DFT results

With PBE+U, we obtain for EuPt4Tl2In2 (P63/mmc) a largest local magnetic moment (spin contribution) of 6.670 μ_B. Calculations on CdMnSeTe (Cm, monoclinic) (-1.5% [100] uniaxial strain) with r2SCAN yield a largest local magnetic moment (spin contribution) of 4.160 μ_B. Calculations on B₄EuNi₄Sc (P4mm, tetragonal) with PBE+U yield a largest local magnetic moment (spin contribution) of 6.670 μ_B. With PBE+U, we obtain for K₃MnO₁₇Ti₇ (Cm, monoclinic) a largest local magnetic moment (spin contribution) of 3.830 μ_B. With PBE+U, we obtain for CdNi₃O₁₂Sn₄ (Im-3, cubic) a largest local magnetic moment (spin contribution) of 1.780 μ_B. Measurements on BaMnO3 (hexagonal, P63/mmc) find an ordered moment of 3 μB (for Mn, 1.8 K). Calculations on BaMnO3 (P63mc) with LDA+U (remark: not the ground state) yield a largest local magnetic moment (spin contribution) of 2.952 μ_B. As measured, unstrained Cr2F5 (C2/c) has an ordered moment of 2.66 μB (for Cr, 2 K, neutron powder diffraction). Calculations on Cr2F5 (C2/c) (-2.25% uniaxial strain along [010], other dimensions held) with revPBE yield a largest local magnetic moment (spin contribution) of 3.718 μ_B, an energy relative to the unstrained structure of 3.220 meV atom⁻¹ and a σ_uniaxial (tensile > 0) of -3.336 GPa. Calculations on AgAsNiO₄ (Cmcm, orthorhombic) with r2SCAN yield a largest local magnetic moment (spin contribution) of 1.720 μ_B. With r2SCAN+rVV10, we obtain for BiFeO₂S (P4mm, tetragonal) (remark: not the ground state) a largest local magnetic moment (spin contribution) of 3.818 μ_B. With PBE, we obtain for BiFe₂LaO₆ (R3, rhombohedral) (biaxially strained by -1% in the (0001) plane) a largest local magnetic moment (spin contribution) of 3.682 μ_B, an energy relative to the unstrained structure of 2.527 meV atom⁻¹ and an average in-plane normal stress (+ tensile, − compressive) of -3.025 GPa. Calculations on F₃V (R-3c, rhombohedral) with LAK yield a largest local magnetic moment (spin contribution) of 1.871 μ_B. Calculations on I₄MnPb (R-3m, rhombohedral) with LDA yield a largest local magnetic moment (spin contribution) of 4.766 μ_B. Calculations on Ba2SrCr2O6 (I4/mmm) with r2SCAN yield a largest local magnetic moment (spin contribution) of 2.830 μ_B. With HSE06, we obtain for Cr₂S₄Ti (C2/m, monoclinic) a largest local magnetic moment (spin contribution) of 2.771 μ_B. Experimentally, LiMnO4P (Pnma) has an ordered moment of 4.29 μB (for Mn). With PBE, we obtain for LiMnO₄P (I-4, tetragonal) a largest local magnetic moment (spin contribution) of 4.551 μ_B and a total energy with respect to the Pnma structure of 33.17 meV atom⁻¹. When F2Mn (P42/mnm) is measured, the ordered moment is 5 μB (rutile, for Mn). With PBE, we obtain for rutile F₂Mn (P4₂/mnm, tetragonal) a largest local magnetic moment (spin contribution) of 4.852 μ_B.